Task: estimate the PBE result for ZrWMoC₂ in R3m, rhombohedral.
Answer: mean atomic volume 13 Å3/atom

Q: What does PBE give for TaWN₂ in Pmm2, orthorhombic?
A: The lowest optical phonon frequency at Γ (imaginary shown as negative) is 133.5 cm-1.

Task: estimate the PBEsol result for RhNi in R3̄m, rhombohedral (remark: doubtful).
Answer: calculated density 10.94 g/cm3

Task: estimate the PBEsol result for Cu₃Mn in Pmmm, orthorhombic (fixed Cu₃Zn cell).
Answer: D(E) averaged from about 0.2 eV below to about 0.2 eV above EF 0.565 states/eV per atom, ⟨vF⟩ 4.570 10⁵ m/s, electron spin polarization in an energy window around EF -47.24 % and maximum atom-resolved spin moment 3.225 μ_B

Task: estimate the PET-OMat-S (machine-learned potential) result for Mg4SnSe4Te in R3m.
Answer: E_f -1.0 eV/atom

Task: estimate the PBEsol+D3 result for CSiO₄ in I4₁md, tetragonal (uniaxial [110] strain of +2.4%).
Answer: effective mass of electrons 0.51 m0

Task: estimate the rSCAN result for ordered GaTe₀.₃₇₅Se₀.₃₇₅S₀.₂₅ in Pm, monoclinic (remark: doubtful: it includes the strain energy of another functional's geometry).
Answer: E_f -0.6 eV/atom

Task: estimate the HSE06@PBE result for cubic barium dichloride (+1.5% [001] uniaxial strain, lateral dimensions fixed).
Answer: theoretical lowest direct bandgap 6.808 eV

Q: What does PBE give for Ca₂SrZr₃O₉ in P4/mmm, tetragonal?
A: The effective mass of electrons is 0.52 m0.

Task: estimate the r2SCAN result for ordered TiSi₀.₅Ge₀.₅ in Pmmm, orthorhombic (under +3% shear between [010] and [001]).
Answer: D(E) averaged from about 0.2 eV below to about 0.2 eV above EF 0.524 states/eV per atom, elastic strain energy -0.759 meV atom⁻¹ and stress in shear -0.391 GPa

Q: What does RPBE+D3 give for ilmenite-type ZnGeO3 in R-3 (-0.5% biaxial strain in the (10-10) plane)?
A: The theoretical energy gap is 2.2 eV.

Q: What does PBE give for YSc₃Al₃N₇ in I4mm, tetragonal?
A: The calculated density is 4.364 g/cm3, the ⟨dNN⟩ is 2.050 Å, the unit cell dimension a is 3.187 Å, the unit-cell parameter c is 30.19 Å and the mean Al-site bond distance (CN = 6) is 2.152 Å.

Q: What does SCAN give for BaSnO3 in I4/m (remark: doubtful)?
A: The harmonic mean of the directional hole effective masses is 7.062 m0.

As measured, BaSe (Fm-3m) has a band gap of 3.58 eV.
Task: estimate the GW (G0W0 from LDA) result for rock-salt barium monoselenide.
Answer: theoretical energy gap 2.9 eV

Task: estimate the PBEsol result for ScGaAl6N8 in C2/m (+0.75% biaxial strain in the (100) plane).
Answer: mean atomic volume 9 Å3/atom

Experimentally, unstrained Ni3Pb2Se2 (R-3m) has a volume of 18.59 Å³/atom (diffraction).
Q: What does PBE give for shandite-type Ni₃Pb₂Se₂ in R3̄m, rhombohedral (-0.75% (101̄0) biaxial strain)?
A: The mean atomic volume is 20 Å3/atom.

Task: estimate the vdW-DF-C09 result for ordered NbAs₀.₅P₀.₅ in Imm2, orthorhombic (-0.8% (001) biaxial strain).
Answer: theoretical energy gap 0.0 eV

Q: What does rigid-ion Morse (force field) give for ordered Mg₀.₂Zn₀.₈O in R3m, rhombohedral?
A: The lowest optical phonon frequency at Γ (imaginary shown as negative) is 54.66 cm-1.

Task: estimate the r2SCAN result for Ta₂V₃MoC₆ in P3m1, trigonal.
Answer: mean atomic volume 10 Å3/atom

Q: What does r2SCAN give for Y₄Ti₃SnO₁₄ in R3̄m, rhombohedral (remark: doubtful)?
A: The effective mass of electrons is 1.73 m0.

Q: What does PBEsol give for ScAl3O6 in Cm?
A: The Al-site bond distance averaged over the first neighbor shell is 1.858 Å.

Q: What does LDA give for zirconium orthogermanate in Pmn2₁, orthorhombic?
A: The theoretical lowest direct bandgap is 1.955 eV.

Q: What does PBEsol give for MgPbO₂ in P4/nmm, tetragonal?
A: The effective mass of electrons is 0.38 m0.

Q: What does PET-MAD-S 1.6 (machine-learned potential) give for ordered Ta₀.₂Nb₀.₈N in Amm2, orthorhombic (-1.6% (001) biaxial strain)?
A: The mean atomic volume is 11 Å3/atom.